DFT results

HSE06 predicts that nickel palladium telluride (NiPdTe$_{4}$) (space group P2/m) has a calculated band gap of 0.0 eV.
r2SCAN gives ordered Hf$_{0.5}$Ti$_{0.5}$NiGe$_{2}$ (space group P4mm) a calculated band gap of 0.0 eV.
HSE06 predicts that CaLaO$_{2}$(O$_{2}$) (space group Cm) has a calculated band gap of 1.7 eV.
r2SCAN gives intermetallic HfTa$_{2}$Nb$_{3}$ (space group P4/mmm) a calculated band gap of 0.0 eV.
GW (G₀W₀@r²SCAN) predicts that magnesium cadmium sulfide (Mg$_{5}$CdS$_{6}$) (space group C2/m) has a calculated band gap of 3.7 eV.
r2SCAN predicts that lanthanum nickel palladium silicide (La$_{2}$Ni$_{3}$PdSi$_{4}$) (space group P$\bar{4}$m2) has a calculated band gap of 0.0 eV.
r²SCAN+rVV10 gives C$_{14}$H$_{14}$N$_{4}$S$_{4}$ (space group C2/c) a calculated band gap of 3.4 eV.
Experimentally, Cs5Cu3I2Cl6 (Cmcm) has an optical gap of 3.74 eV (orthorhombic, 1D chain structure, single crystal, optical measurement). HSE06 predicts that Cs$_{5}$Cu$_{3}$I$_{2}$Cl$_{6}$ (space group Cmcm) has a calculated band gap of 3.8 eV.
HSE06 predicts that sodium promethium holmium selenide (Na$_{2}$PmHoSe$_{4}$) (space group P2/m) (remark: 4f levels left out) has a calculated band gap of 2.5 eV.
r2SCAN gives Pr2Rh3Ge (space group R-3m) (remark: 4f levels left out) a calculated band gap of 0.0 eV.
Experiment gives Ba2DySbO6 (Fm-3m) a band gap of 4.52 eV (UV-Vis reflectance). HSE06 predicts that double perovskite Ba$_{2}$DySbO$_{6}$ (remark: 4f levels left out) has a calculated band gap of 5.6 eV.
r2SCAN predicts that hafnium titanium silicide (HfTiSi) (space group P$\bar{6}$2m) has a calculated band gap of 0.0 eV.
r2SCAN predicts that Au2InSb (space group Amm2) has a calculated band gap of 0.0 eV.
HSE06 predicts that ilmenite-type ZnGeO3 (space group R-3) has a calculated band gap of 4.4 eV.
HSE06 predicts that YSnO₂N (space group P6₃cm) has a calculated band gap of 3.2 eV.
HSE06 gives rubidium telluride (Rb$_{2}$Te$_{2}$) (space group Pbam) a calculated band gap of 1.6 eV.
r²SCAN+rVV10 predicts that C$_{7}$H$_{6}$BrNO (space group P2$_{1}$2$_{1}$2$_{1}$) has a calculated band gap of 3.1 eV.
HSE06 predicts that Ba$_{6}$Ti$_{5}$OS$_{15}$ (space group C222$_{1}$) has a calculated band gap of 1.5 eV.
HSE06 gives BaAuAmSe3 (space group Cmcm) a calculated band gap of 0.5 eV.
r2SCAN gives LaCo (space group P63/mmc) a calculated band gap of 0.0 eV.
HSE06 predicts that mercury manganese titanium sulfide (Hg$_{2}$MnTi$_{2}$S$_{6}$) (space group C2/m) has a calculated band gap of 0.0 eV.
HSE06 predicts that europium magnesium antimonide (EuMg$_{2}$Sb$_{2}$) (space group P$\bar{3}$m1) has a calculated band gap of 1.0 eV.
r2SCAN gives LaYMg17 (space group R3m) a calculated band gap of 0.0 eV.
r²SCAN+rVV10 gives Sc4Bi2SbAs (space group P2/m) a calculated band gap of 0.0 eV.